Computed values

1. SnSr (space group Cmcm, No. 63): AM05 V/N 34.0 Å³ per atom [observed: volume 33.92 Å³/atom (diffraction)]
2. TiWC2 (space group P31m, No. 157): DFT-PBEsol (remark: without LO-TO splitting) top zone-centre optical mode 816 cm-1
3. SnNi5Sb (space group P4/mmm, No. 123), with the lattice vectors of Pt5SnSb: vdW-DF3-opt1 average DOS within approximately ±0.2 eV of the Fermi level 0.775 states/eV per atom
4. FeB-type hafnium monosilicide, +1.12% [010]/[100] shear strain: DFT-PBEsol (remark: without LO-TO splitting) top zone-centre optical mode 412 cm-1